Relaxed structures from a DFT study of La on Si's site in Si2CN4 (Aea2)

They can include metastable forms and reference structures, such as a clean host or a free molecule. Learned potentials proposed many of the starting structures, and made any amorphous part.

A periodic cell (C12LaN48Si23, charge -3), relaxed in r2SCAN with forces of up to 0.19 eV/Å left:
84
Lattice="10.9346 0 0 5.4673 -6.963 -7.2743 5.4673 6.963 -7.2743" pbc="T T T"
C 16.379 0.09 -14.308
N 19.269 -1.186 -11.906
C 13.517 0.017 -11.859
C 19.032 -0.007 -11.867
N 13.209 1.188 -11.943
N 13.775 -1.16 -11.743
N 18.75 1.157 -11.746
Si 7.858 -4.199 -9.81
Si 13.159 -4.175 -9.699
Si 15.976 -2.889 -9.687
Si 10.459 -2.732 -9.722
Si 17.008 2.815 -9.688
Si 11.462 2.932 -9.72
Si 14.251 4.1 -9.651
Si 8.768 4.283 -9.723
N 11.039 1.293 -9.582
C 10.944 0.094 -9.518
N 16.252 -1.223 -9.379
N 10.845 -1.103 -9.405
C 16.48 -0.038 -9.438
N 16.696 1.154 -9.445
N 17.214 -3.905 -9.21
N 8.951 -3.08 -8.974
N 11.688 -3.682 -8.936
N 14.465 -3.337 -8.926
N 12.994 3.162 -8.934
N 7.539 3.281 -8.912
N 15.745 3.688 -8.912
N 10.267 3.845 -8.903
La 5.991 -5.104 -7.329
Si 11.5 -4.052 -7.266
Si 8.776 -2.782 -7.282
Si 14.279 -2.848 -7.252
N 13.708 -1.223 -7.268
Si 7.709 2.846 -7.255
Si 13.12 2.803 -7.254
Si 15.941 4.014 -7.232
Si 10.399 4.223 -7.249
C 13.575 -0.035 -7.141
C 8.318 0.057 -7.074
N 8.292 1.267 -7.078
N 11.02 -5.671 -7.034
N 8.378 -1.143 -7.022
N 13.404 1.157 -6.995
N 10.799 5.851 -6.96
N 14.824 -6.366 -6.933
N 5.408 5.644 -6.926
C 15.475 6.55 -6.931
N 14.386 3.739 -6.55
N 7.72 -3.788 -6.484
N 13.012 -3.787 -6.503
N 15.712 -3.09 -6.452
N 10.344 -3.021 -6.527
N 6.171 2.995 -6.477
N 11.616 3.235 -6.519
N 8.869 3.887 -6.499
Si 14.27 4.175 -4.889
Si 13.163 -4.15 -4.827
Si 7.684 -4.03 -4.848
Si 10.441 -2.77 -4.827
Si 4.895 -2.624 -4.829
Si 11.505 2.89 -4.831
Si 8.709 4.17 -4.811
Si 5.925 2.655 -4.743
C 10.922 0.061 -4.578
N 11.081 1.255 -4.603
N 10.731 -1.13 -4.497
N 5.051 -1.027 -4.411
N 5.261 1.281 -4.168
N 13.072 3.187 -4.207
N 11.651 -3.734 -4.081
N 6.202 -3.582 -4.085
N 7.526 3.126 -4.099
N 10.26 3.864 -4.12
N 4.868 3.954 -4.142
N 3.459 -3.295 -4.049
N 8.966 -3.221 -4.04
C 4.7 0.116 -3.888
C 3.462 0.099 -2.763
N 3.033 -1.06 -2.315
N 2.936 1.227 -2.323
C 8.155 -0.056 -2.209
N 7.877 1.112 -2.243
N 8.44 -1.228 -2.122

A periodic cell (C24LaN96Si47, charge -3), relaxed in r2SCAN with forces of up to 0.18 eV/Å left:
168
Lattice="0 -13.9259 0 0 0 -14.5487 10.9346 -6.963 -7.2743" pbc="T T T"
N 10.712 -8.21 -21.451
N 10.198 -17.26 -21.074
Si 10.381 -16.796 -19.505
Si 7.639 -18.094 -19.382
Si 8.752 -9.793 -19.425
N 10.718 -15.124 -19.268
C 10.909 -13.94 -19.204
N 8.37 -8.167 -19.151
C 8.139 -6.981 -19.107
N 7.894 -5.807 -18.973
N 7.544 -10.749 -18.656
N 10.27 -10.143 -18.666
N 8.888 -17.144 -18.645
Si 8.732 -16.736 -17
Si 7.696 -11.08 -16.98
Si 10.426 -9.753 -17.002
Si 4.959 -9.729 -17.004
Si 5.943 -4.073 -16.968
N 5.39 -8.101 -16.771
N 10.811 -8.122 -16.756
N 8.385 -15.092 -16.749
C 8.229 -13.897 -16.747
N 8.088 -12.7 -16.679
C 5.467 -6.897 -16.741
N 5.552 -5.696 -16.649
N 3.46 -10.092 -16.282
N 7.49 -17.666 -16.242
N 10.25 -17.08 -16.235
N 6.192 -10.693 -16.247
N 8.917 -10.097 -16.24
N 4.763 -3.066 -16.237
La 0.673 -12.35 -14.741
Si 7.637 -18.018 -14.576
Si 10.403 -16.729 -14.562
Si 4.905 -16.643 -14.573
Si 6.024 -11.035 -14.571
Si 3.278 -9.787 -14.589
Si 8.765 -9.735 -14.564
Si 2.24 -4.131 -14.574
N 2.914 -8.133 -14.353
N 10.753 -15.086 -14.31
C 10.92 -13.894 -14.329
C 5.461 -13.845 -14.291
N 5.636 -12.652 -14.276
N 8.389 -8.108 -14.301
C 2.78 -6.94 -14.343
C 8.185 -6.918 -14.333
N 2.658 -5.738 -14.262
N 7.979 -5.732 -14.308
N 5.312 -15.039 -14.215
N 6.136 -17.628 -13.831
N 8.882 -17.085 -13.831
N 2.22 -10.777 -13.78
N 7.559 -10.715 -13.827
N 10.274 -10.089 -13.805
N 4.864 -10.012 -13.839
N 0.713 -3.836 -13.807
N 3.421 -3.135 -13.789
Si 7.701 -11.086 -12.156
Si 2.228 -11.039 -12.158
Si 5.978 -4.1 -12.171
Si 8.728 -16.735 -12.15
Si 4.964 -9.744 -12.149
Si 10.435 -9.749 -12.115
Si 0.545 -4.178 -12.132
Si 3.26 -2.794 -12.122
N 5.556 -5.727 -11.976
N 8.297 -15.113 -11.914
C 2.659 -13.92 -11.874
C 8.176 -13.917 -11.934
N 2.365 -12.75 -11.916
N 8.044 -12.718 -11.898
C 5.434 -6.923 -11.917
N 2.908 -15.099 -11.779
N 5.301 -8.118 -11.796
N 10.769 -8.122 -11.844
N 0.156 -5.784 -11.793
N 7.492 -17.696 -11.417
N 10.245 -17.047 -11.431
N 0.718 -10.671 -11.379
N 6.195 -10.709 -11.402
N 3.486 -10.167 -11.351
N 8.922 -10.152 -11.386
N 2.054 -3.785 -11.376
N 4.777 -3.153 -11.376
Si 7.64 -18.129 -9.751
Si 10.411 -16.79 -9.706
Si 4.941 -16.748 -9.699
Si 0.551 -11.051 -9.726
Si 6.023 -11.112 -9.737
Si 3.312 -9.777 -9.698
Si 8.755 -9.838 -9.699
N 7.818 -5.887 -9.714
Si 2.206 -4.131 -9.702
C 8.089 -7.052 -9.59
C 0.027 -13.887 -9.502
C 5.455 -13.931 -9.502
C 10.878 -13.943 -9.479
N 0.178 -12.692 -9.463
N 5.581 -12.732 -9.542
C 2.763 -6.949 -9.463
N 5.318 -15.124 -9.411
N 10.562 -15.103 -9.442
N 8.332 -8.226 -9.445
N 2.957 -8.138 -9.444
N 2.568 -5.76 -9.42
N 6.143 -17.733 -8.961
N 8.893 -17.27 -8.98
N 7.539 -10.83 -8.966
N 2.066 -10.712 -8.958
N 10.261 -10.199 -8.952
N 4.83 -10.139 -8.96
N 0.697 -3.756 -8.952
N 3.421 -3.165 -8.955
Si 8.77 -16.899 -7.283
Si 7.687 -11.216 -7.282
Si 2.221 -11.063 -7.279
Si 4.999 -9.789 -7.286
Si 10.421 -9.838 -7.27
Si 0.542 -4.11 -7.273
Si 5.969 -4.148 -7.274
Si 3.263 -2.789 -7.278
N 8.296 -15.238 -7.18
N 2.87 -15.088 -7.054
C 8.168 -14.047 -7.126
C 2.739 -13.889 -7.058
C 5.478 -6.971 -7.061
N 9.188 -6.31 -7.095
N 5.502 -5.767 -7.05
N 8.031 -12.841 -7.029
N 2.604 -12.692 -7.042
N 5.437 -8.178 -7.018
C 9.812 -7.324 -7.002
N 0.149 -5.736 -7.018
N 3.461 -10.089 -6.572
N 7.461 -17.762 -6.509
N 6.175 -10.805 -6.54
N 0.702 -10.707 -6.546
N 8.896 -10.239 -6.532
N 2.052 -3.76 -6.528
N 4.767 -3.151 -6.534
Si 0.561 -11.064 -4.85
Si 3.306 -9.753 -4.887
Si 4.925 -16.696 -4.849
Si 6.021 -11.108 -4.847
Si 2.237 -4.09 -4.837
N 0.111 -12.69 -4.659
N 5.393 -15.094 -4.649
C 0.01 -13.889 -4.626
C 5.45 -13.893 -4.574
N 2.922 -8.119 -4.632
C 2.776 -6.921 -4.644
N 2.63 -5.724 -4.606
N 5.655 -12.705 -4.518
N 2.126 -10.765 -4.204
N 6.122 -17.688 -4.099
N 4.833 -10.076 -4.143
N 0.703 -3.779 -4.109
N 3.412 -3.088 -4.103
C 2.84 -13.852 -2.66
Si 2.246 -11.154 -2.492
Si 0.581 -4.167 -2.428
Si 3.204 -2.601 -2.407
N 0.239 -5.804 -2.195
N 2.76 -15.001 -1.962
N 2.415 -12.743 -1.965
N 0.73 -10.734 -1.884
N 2.082 -3.78 -1.694

A periodic cell (C12LaN48Si23, charge -1), relaxed in r2SCAN with forces of up to 0.19 eV/Å left:
84
Lattice="10.9346 0 0 5.4673 -6.963 -7.2743 5.4673 6.963 -7.2743" pbc="T T T"
C 16.457 0.055 -14.306
N 13.18 1.183 -12.13
C 13.585 0.05 -11.96
N 19.275 -1.209 -11.846
N 13.941 -1.088 -11.783
C 19.119 -0.01 -11.802
N 18.95 1.18 -11.68
Si 13.18 -4.163 -9.732
Si 7.735 -4.091 -9.71
Si 10.483 -2.783 -9.707
Si 15.934 -2.837 -9.672
Si 17.005 2.817 -9.678
Si 11.512 2.869 -9.702
Si 14.263 4.104 -9.67
Si 8.803 4.171 -9.684
N 10.892 -1.158 -9.461
C 10.983 0.043 -9.505
N 11.07 1.247 -9.502
N 16.181 -1.178 -9.362
C 16.435 -0.002 -9.407
N 16.675 1.185 -9.392
N 17.15 -3.814 -9.114
N 11.685 -3.771 -8.95
N 8.972 -3.134 -8.968
N 14.426 -3.3 -8.937
N 13.036 3.137 -8.929
N 7.575 3.237 -8.922
N 10.316 3.84 -8.92
N 15.776 3.765 -8.926
La 5.972 -5.147 -7.255
Si 11.504 -4.094 -7.26
Si 14.256 -2.88 -7.256
Si 8.8 -2.749 -7.278
Si 15.925 4.146 -7.26
N 13.764 -1.241 -7.178
N 8.497 -1.078 -7.153
Si 13.177 2.776 -7.247
Si 7.758 2.894 -7.248
Si 10.492 4.201 -7.247
N 14.643 -6.28 -7.062
C 13.646 -0.048 -7.091
C 8.34 0.108 -7.066
N 11.007 -5.701 -7.001
N 13.514 1.151 -6.959
N 5.301 5.796 -6.969
N 10.953 5.811 -7.006
C 15.304 6.649 -7.019
N 8.203 1.304 -6.925
N 13.004 -3.805 -6.489
N 7.673 -3.673 -6.493
N 15.687 -3.208 -6.474
N 10.354 -3.046 -6.531
N 6.234 3.22 -6.524
N 11.666 3.178 -6.502
N 14.408 3.754 -6.53
N 8.942 3.93 -6.526
Si 7.717 -4.034 -4.883
Si 4.957 -2.779 -4.889
Si 6.069 2.868 -4.856
Si 14.263 4.145 -4.862
Si 13.197 -4.153 -4.819
Si 10.469 -2.804 -4.83
Si 11.524 2.84 -4.811
Si 8.809 4.236 -4.835
N 5.272 -1.124 -4.622
C 10.932 0.026 -4.551
C 5.48 0.061 -4.638
N 5.672 1.254 -4.592
N 10.758 -1.167 -4.481
N 11.09 1.222 -4.545
N 11.685 -3.764 -4.074
N 6.22 -3.668 -4.08
N 3.476 -3.179 -4.058
N 13.108 3.098 -4.144
N 7.575 3.266 -4.114
N 4.856 3.843 -4.114
N 10.318 3.868 -4.113
N 8.993 -3.265 -4.045
N 7.932 1.12 -2.445
C 8.162 -0.054 -2.326
N 8.382 -1.235 -2.185
N 3.004 -1.128 -2.215
C 2.79 0.047 -2.105
N 2.532 1.225 -1.91

A periodic cell (C24LaN96Si47, charge -1), relaxed in r2SCAN with forces of up to 0.13 eV/Å left:
168
Lattice="0 -13.9259 0 0 0 -14.5487 10.9346 -6.963 -7.2743" pbc="T T T"
N 10.728 -8.182 -21.55
N 10.131 -17.148 -21.043
Si 7.625 -18.107 -19.376
Si 10.332 -16.734 -19.448
Si 8.725 -9.793 -19.42
C 10.878 -13.906 -19.157
N 10.633 -15.083 -19.144
N 8.322 -8.178 -19.129
C 8.105 -6.99 -19.084
N 7.877 -5.811 -18.954
N 7.526 -10.778 -18.662
N 10.246 -10.13 -18.67
N 8.849 -17.145 -18.624
Si 8.709 -16.754 -16.972
Si 7.685 -11.105 -16.982
Si 4.958 -9.755 -17.009
Si 10.407 -9.761 -16.999
Si 5.956 -4.122 -16.967
N 5.363 -8.128 -16.785
N 8.333 -15.122 -16.698
C 8.196 -13.925 -16.724
N 8.057 -12.726 -16.683
N 10.787 -8.136 -16.731
C 5.444 -6.926 -16.744
N 5.521 -5.725 -16.643
N 3.454 -10.12 -16.265
N 7.478 -17.707 -16.226
N 10.231 -17.101 -16.225
N 6.172 -10.723 -16.246
N 8.897 -10.119 -16.241
N 4.758 -3.111 -16.236
Si 7.631 -18.053 -14.557
Si 10.389 -16.75 -14.553
Si 4.913 -16.676 -14.562
La 0.43 -12.117 -14.567
Si 6.012 -11.043 -14.563
Si 3.283 -9.753 -14.571
Si 8.748 -9.759 -14.565
Si 2.216 -4.114 -14.553
N 2.952 -8.093 -14.404
C 2.797 -6.905 -14.36
N 5.297 -15.051 -14.306
N 10.76 -15.12 -14.287
C 5.449 -13.855 -14.321
C 10.911 -13.925 -14.328
N 5.592 -12.659 -14.274
N 8.365 -8.137 -14.29
C 8.167 -6.948 -14.314
N 7.968 -5.76 -14.276
N 2.661 -5.706 -14.257
N 6.122 -17.656 -13.818
N 8.865 -17.102 -13.823
N 2.182 -10.714 -13.783
N 7.544 -10.744 -13.827
N 10.259 -10.121 -13.813
N 4.852 -10.017 -13.833
N 0.691 -3.806 -13.814
N 3.397 -3.09 -13.807
Si 7.68 -11.102 -12.154
Si 2.208 -11.016 -12.156
Si 5.969 -4.111 -12.151
Si 8.713 -16.741 -12.149
Si 10.414 -9.788 -12.129
Si 4.952 -9.748 -12.139
Si 0.53 -4.144 -12.137
Si 3.254 -2.767 -12.121
N 2.293 -12.741 -12.002
N 8.31 -15.119 -11.899
C 2.635 -13.898 -11.912
C 8.171 -13.924 -11.917
N 8.026 -12.728 -11.879
C 5.418 -6.929 -11.894
N 5.559 -5.734 -11.944
N 2.932 -15.062 -11.794
N 10.797 -8.166 -11.843
N 5.265 -8.121 -11.782
N 0.182 -5.758 -11.824
N 7.482 -17.694 -11.403
N 10.228 -17.08 -11.421
N 0.682 -10.661 -11.393
N 6.177 -10.719 -11.4
N 8.902 -10.161 -11.392
N 2.039 -3.75 -11.388
N 4.765 -3.149 -11.379
N 3.473 -10.18 -11.344
Si 7.624 -18.133 -9.741
Si 4.928 -16.753 -9.696
Si 10.373 -16.793 -9.71
Si 0.524 -11.066 -9.733
Si 5.998 -11.122 -9.735
Si 3.287 -9.784 -9.691
Si 8.729 -9.839 -9.71
N 7.854 -5.877 -9.696
Si 2.193 -4.138 -9.72
C 8.095 -7.048 -9.588
C 10.892 -13.963 -9.457
C 0.004 -13.902 -9.506
C 5.443 -13.941 -9.494
N 0.161 -12.707 -9.497
N 5.566 -12.742 -9.535
C 2.742 -6.959 -9.488
N 2.565 -5.766 -9.473
N 5.309 -15.135 -9.398
N 10.592 -15.127 -9.423
N 2.919 -8.151 -9.446
N 8.33 -8.225 -9.45
N 6.127 -17.746 -8.96
N 8.876 -17.268 -8.956
N 7.515 -10.823 -8.97
N 2.041 -10.733 -8.962
N 10.235 -10.216 -8.961
N 4.806 -10.146 -8.959
N 0.681 -3.777 -8.969
N 3.405 -3.178 -8.96
Si 8.693 -16.833 -7.277
Si 7.671 -11.184 -7.287
Si 2.198 -11.098 -7.288
Si 4.967 -9.803 -7.287
Si 10.393 -9.826 -7.285
Si 5.954 -4.172 -7.279
Si 0.519 -4.144 -7.296
Si 3.238 -2.82 -7.287
N 8.184 -15.2 -7.208
C 8.118 -14.004 -7.128
C 2.713 -13.925 -7.061
N 2.844 -15.124 -7.027
N 8.039 -12.8 -7.001
N 2.579 -12.728 -7.036
N 5.378 -8.194 -6.994
C 9.806 -7.318 -7.018
C 5.449 -6.99 -7.049
N 9.139 -6.325 -7.028
N 0.126 -5.765 -7.035
N 5.508 -5.787 -7.044
N 3.436 -10.133 -6.566
N 7.438 -17.757 -6.5
N 6.154 -10.81 -6.544
N 0.684 -10.746 -6.533
N 8.874 -10.2 -6.538
N 2.034 -3.807 -6.543
N 4.746 -3.177 -6.54
Si 4.915 -16.747 -4.867
Si 6.011 -11.124 -4.859
Si 3.292 -9.794 -4.89
Si 2.195 -4.164 -4.868
Si 0.537 -11.099 -4.845
N 5.279 -15.117 -4.618
C 5.445 -13.925 -4.614
N 0.14 -12.733 -4.601
N 2.874 -8.178 -4.606
C 2.737 -6.981 -4.636
N 2.596 -5.784 -4.608
C 0 -0.003 -4.618
N 5.599 -12.731 -4.542
N 2.116 -10.816 -4.176
N 6.108 -17.705 -4.091
N 4.813 -10.116 -4.139
N 0.682 -3.819 -4.114
N 3.397 -3.177 -4.122
Si 2.203 -11.055 -2.466
Si 3.246 -2.794 -2.454
Si 0.539 -4.189 -2.434
N 2.886 -15.069 -2.267
C 2.697 -13.889 -2.16
N 0.255 -5.825 -2.163
N 2.468 -12.707 -1.97
N 0.682 -10.768 -1.868
N 2.04 -3.751 -1.684

A periodic cell (C12LaN48Si23, charge -2, atomic moments summing to 0.7 μB), relaxed in r2SCAN with forces of up to 0.30 eV/Å left:
84
Lattice="10.9346 0 0 5.4673 -6.963 -7.2743 5.4673 6.963 -7.2743" pbc="T T T"
C 16.459 0.054 -14.318
C 20.387 -0.145 -13.782
C 19.465 -0.077 -12.31
N 13.202 1.188 -12.096
C 13.614 0.055 -11.942
N 19.09 1.078 -11.869
N 19.276 -1.253 -11.81
N 13.977 -1.082 -11.785
Si 7.73 -4.1 -9.693
Si 13.177 -4.135 -9.732
Si 10.464 -2.793 -9.711
Si 15.945 -2.827 -9.667
Si 11.531 2.866 -9.71
Si 8.814 4.144 -9.703
Si 14.272 4.138 -9.657
Si 16.989 2.848 -9.646
N 10.893 -1.164 -9.49
C 10.989 0.037 -9.528
N 11.099 1.239 -9.515
N 16.235 -1.162 -9.382
C 16.423 0.029 -9.38
N 16.573 1.233 -9.304
N 17.137 -3.835 -9.094
N 11.681 -3.76 -8.946
N 14.424 -3.267 -8.943
N 8.96 -3.128 -8.946
N 13.052 3.137 -8.932
N 7.58 3.244 -8.922
N 10.325 3.821 -8.923
N 15.802 3.898 -8.908
Si 11.514 -4.087 -7.259
Si 8.8 -2.74 -7.258
Si 13.172 2.752 -7.252
Si 10.497 4.194 -7.253
N 14.646 -6.116 -7.236
La 6.005 -5.287 -7.241
Si 14.275 -2.914 -7.243
Si 7.726 2.94 -7.245
Si 15.87 4.31 -7.2
N 13.883 -1.252 -7.109
N 8.511 -1.056 -7.097
C 13.636 -0.079 -7.082
N 11.012 -5.703 -7.026
C 8.301 0.127 -7.046
N 13.366 1.098 -7.007
N 10.945 5.81 -7.018
N 8.105 1.319 -6.937
N 15.921 5.918 -6.689
N 13 -3.796 -6.49
N 7.68 -3.683 -6.481
N 15.704 -3.282 -6.468
N 10.358 -3.051 -6.521
N 11.662 3.175 -6.503
N 6.233 3.363 -6.516
N 14.41 3.663 -6.52
N 8.953 3.927 -6.52
Si 7.739 -4.025 -4.868
Si 4.954 -2.803 -4.892
Si 6.069 2.889 -4.876
Si 14.25 4.134 -4.862
Si 13.246 -4.29 -4.835
Si 10.523 -2.836 -4.818
Si 11.525 2.825 -4.814
Si 8.82 4.234 -4.831
N 5.251 -1.129 -4.651
C 5.5 0.048 -4.721
N 5.739 1.234 -4.748
C 10.963 0.002 -4.552
N 11.058 1.205 -4.561
N 10.85 -1.199 -4.468
N 11.708 -3.84 -4.068
N 6.241 -3.654 -4.081
N 3.481 -3.223 -4.064
N 13.094 3.064 -4.125
N 7.572 3.289 -4.114
N 4.831 3.76 -4.084
N 10.325 3.855 -4.107
N 9.024 -3.253 -4.033
N 7.926 1.148 -2.493
C 8.137 -0.028 -2.351
N 8.313 -1.215 -2.206
N 3.029 -1.145 -2.224
C 2.805 0.028 -2.111
N 2.542 1.203 -1.906

A periodic cell (C24LaN96Si47, charge -2, atomic moments summing to 0.7 μB), relaxed in r2SCAN with forces of up to 0.17 eV/Å left:
168
Lattice="0 -13.9259 0 0 0 -14.5487 10.9346 -6.963 -7.2743" pbc="T T T"
N 10.367 -7.982 -21.263
N 10.162 -17.253 -21.046
C 8.524 -7.092 -19.613
Si 10.347 -16.782 -19.463
Si 7.725 -18.269 -19.427
Si 8.709 -9.807 -19.385
C 10.908 -13.936 -19.281
N 10.658 -15.113 -19.216
N 8.113 -5.923 -19.183
N 8.31 -8.235 -19.019
N 8.867 -17.18 -18.64
N 7.525 -10.862 -18.64
N 10.231 -10.226 -18.627
Si 8.727 -16.789 -16.999
Si 7.681 -11.144 -16.959
Si 4.963 -9.789 -16.994
Si 10.397 -9.793 -16.989
Si 6.005 -4.187 -16.989
N 5.351 -8.167 -16.755
N 8.367 -15.152 -16.717
C 8.207 -13.958 -16.702
N 10.8 -8.168 -16.731
C 5.478 -6.972 -16.719
N 8.046 -12.764 -16.614
N 5.575 -5.774 -16.598
N 3.447 -10.128 -16.251
N 4.794 -3.162 -16.253
N 7.505 -17.728 -16.226
N 10.248 -17.127 -16.231
N 6.168 -10.757 -16.219
N 8.898 -10.161 -16.213
Si 7.659 -18.053 -14.558
Si 10.408 -16.756 -14.567
Si 4.937 -16.695 -14.584
La 0.452 -12.249 -14.553
Si 8.751 -9.766 -14.552
Si 3.273 -9.739 -14.562
Si 6.009 -11.047 -14.533
Si 2.18 -4.063 -14.545
N 5.295 -15.055 -14.356
N 2.945 -8.068 -14.397
C 2.726 -6.885 -14.357
N 10.789 -15.125 -14.315
C 5.449 -13.859 -14.316
C 10.924 -13.928 -14.327
N 8.387 -8.135 -14.288
C 8.197 -6.944 -14.305
N 8.009 -5.755 -14.251
N 2.513 -5.695 -14.265
N 5.589 -12.664 -14.214
N 6.15 -17.646 -13.822
N 8.887 -17.09 -13.825
N 2.178 -10.716 -13.787
N 7.54 -10.726 -13.795
N 10.26 -10.121 -13.785
N 4.847 -10.008 -13.817
N 0.696 -3.611 -13.796
N 3.426 -3.109 -13.811
Si 8.734 -16.707 -12.156
Si 2.213 -11.021 -12.163
Si 0.527 -4.135 -12.159
Si 5.983 -4.094 -12.156
Si 7.691 -11.067 -12.118
Si 10.419 -9.765 -12.105
Si 4.951 -9.737 -12.123
Si 3.258 -2.785 -12.125
N 2.291 -12.755 -12.041
N 0.228 -5.789 -12.022
N 5.579 -5.722 -11.959
C 10.926 -20.864 -11.885
N 8.342 -15.079 -11.928
C 2.632 -13.911 -11.937
C 8.2 -13.885 -11.914
C 5.42 -6.914 -11.897
N 2.932 -15.075 -11.817
N 8.051 -12.691 -11.845
N 5.246 -8.103 -11.777
N 10.798 -8.138 -11.842
N 7.489 -17.642 -11.418
N 10.248 -17.037 -11.416
N 0.704 -10.678 -11.381
N 6.183 -10.693 -11.376
N 8.91 -10.121 -11.353
N 2.043 -3.764 -11.384
N 4.768 -3.148 -11.379
N 3.475 -10.191 -11.334
Si 7.645 -18.089 -9.761
N 7.869 -5.837 -9.786
Si 4.925 -16.752 -9.695
Si 10.404 -16.762 -9.697
Si 0.538 -11.099 -9.73
Si 6.017 -11.112 -9.714
Si 3.291 -9.802 -9.677
Si 8.725 -9.778 -9.666
Si 2.189 -4.149 -9.713
C 8.06 -7.008 -9.605
C 5.441 -13.934 -9.496
N 0.186 -12.74 -9.493
N 5.577 -12.737 -9.543
C 2.733 -6.978 -9.481
N 2.552 -5.785 -9.474
C 0.012 -0.008 -9.509
N 5.291 -15.127 -9.399
N 10.679 -15.085 -9.435
C 10.867 -13.893 -9.428
N 2.91 -8.17 -9.432
N 8.219 -8.191 -9.417
N 6.139 -17.734 -8.98
N 8.885 -17.211 -8.977
N 2.054 -10.762 -8.95
N 7.537 -10.821 -8.951
N 4.809 -10.154 -8.938
N 10.255 -10.026 -8.906
N 0.686 -3.789 -8.943
N 3.409 -3.194 -8.949
Si 8.732 -16.874 -7.273
Si 7.672 -11.21 -7.268
Si 2.205 -11.116 -7.274
Si 4.975 -9.82 -7.262
Si 5.981 -4.183 -7.301
Si 0.522 -4.145 -7.271
Si 3.253 -2.845 -7.268
Si 10.318 -9.615 -7.186
N 9.095 -6.167 -7.223
N 8.324 -15.222 -7.146
C 8.146 -14.037 -7.103
C 5.465 -7.007 -7.061
N 5.531 -5.805 -7.103
N 2.869 -15.142 -7.006
C 2.722 -13.945 -7.038
N 7.949 -12.846 -7.015
N 2.574 -12.749 -7.01
N 5.377 -8.208 -6.973
N 0.124 -5.766 -7.004
N 7.448 -17.755 -6.53
N 6.147 -10.838 -6.524
N 0.693 -10.747 -6.528
N 8.864 -10.267 -6.504
N 3.438 -10.15 -6.548
N 2.035 -3.812 -6.513
N 4.762 -3.217 -6.54
C 9.339 -7.129 -6.404
Si 4.982 -16.832 -4.862
Si 3.304 -9.812 -4.871
Si 6.014 -11.181 -4.842
Si 0.536 -11.077 -4.837
Si 2.191 -4.17 -4.835
N 5.37 -15.201 -4.593
C 5.475 -14 -4.609
N 5.566 -12.796 -4.558
N 0.119 -12.704 -4.59
N 2.91 -8.187 -4.59
C 2.726 -6.996 -4.61
N 2.53 -5.806 -4.573
N 2.109 -10.814 -4.157
N 6.165 -17.833 -4.122
N 4.812 -10.171 -4.118
N 0.688 -3.777 -4.071
N 3.438 -3.218 -4.117
Si 3.284 -2.821 -2.458
Si 2.196 -11.064 -2.447
Si 0.5 -4.099 -2.374
N 2.948 -15.083 -2.277
C 2.729 -13.906 -2.176
N 0.11 -5.728 -2.097
N 2.466 -12.731 -1.982
N 0.674 -10.796 -1.851
N 2.043 -3.728 -1.679

A periodic cell (C12LaN48Si23, charge +2, net moment 1 μB), relaxed in HSE06:
84
Lattice="10.9346 0 0 5.4673 -6.963 -7.2743 5.4673 6.963 -7.2743" pbc="T T T"
C 16.337 -0.027 -14.477
C 10.884 -0.249 -13.461
N 10.83 0.806 -12.908
N 13.786 1.198 -12.082
C 13.726 -0.002 -11.998
N 18.789 1.174 -11.991
N 13.674 -1.198 -11.897
C 19.078 0.01 -11.896
N 19.338 -1.161 -11.782
N 11.795 3.118 -11.166
Si 13.265 -4.212 -9.784
Si 8.853 4.156 -9.789
Si 7.655 -4.174 -9.744
Si 10.417 -2.769 -9.687
Si 15.93 -2.628 -9.729
Si 16.999 2.959 -9.732
Si 14.253 4.113 -9.643
C 16.334 0.171 -9.481
N 16.606 1.334 -9.512
Si 11.567 2.782 -9.537
N 10.581 -1.135 -9.407
N 16.03 -0.99 -9.398
C 10.903 0.019 -9.339
N 11.219 1.164 -9.2
N 17.135 -3.625 -9.142
N 14.429 -3.212 -8.959
N 7.593 3.276 -8.995
N 8.973 -3.376 -8.935
N 10.316 3.806 -8.935
N 15.793 3.912 -8.936
N 11.857 -3.495 -8.825
N 13.088 3.163 -8.831
La 16.131 -5.308 -7.967
Si 13.269 -2.666 -7.82
N 10.982 -5.816 -7.46
N 13.247 -1.088 -7.414
Si 8.591 -2.855 -7.323
Si 7.719 2.818 -7.327
Si 11.33 -4.219 -7.248
N 8.262 -1.221 -7.217
C 8.168 -0.022 -7.198
C 13.42 0.082 -7.161
Si 13.223 2.869 -7.157
Si 10.434 4.13 -7.249
Si 15.963 4.205 -7.248
N 8.081 1.171 -7.147
N 5.466 5.835 -7.071
N 10.762 5.776 -6.961
N 13.597 1.22 -6.861
N 12.884 -3.776 -6.567
N 10.083 -3.29 -6.496
N 6.206 3.149 -6.541
N 11.667 3.196 -6.49
N 8.92 3.763 -6.534
N 14.448 3.858 -6.485
N 7.249 -3.602 -6.35
N 5.895 -3.353 -6.418
Si 13.185 -4.105 -4.894
Si 10.406 -2.757 -4.869
Si 6.033 2.764 -4.874
Si 8.742 4.173 -4.881
Si 5.226 -2.931 -4.8
N 10.66 -1.083 -4.823
Si 11.48 2.878 -4.804
Si 14.266 4.176 -4.812
Si 7.763 -4.182 -4.741
N 5.429 -1.251 -4.712
C 5.555 -0.059 -4.658
C 10.842 0.093 -4.67
N 5.674 1.135 -4.549
N 10.994 1.272 -4.46
N 3.606 -3.257 -4.21
N 13.079 3.11 -4.158
N 11.721 -3.592 -4.12
N 7.573 3.101 -4.136
N 4.864 3.774 -4.07
N 10.273 3.942 -4.135
N 8.968 -3.187 -4.029
N 3.03 -1.118 -2.383
N 8.272 -1.198 -2.212
C 2.603 -0.019 -2.218
C 8.22 -0.024 -2.17
N 2.121 1.094 -2.006
N 8.271 1.199 -2.014
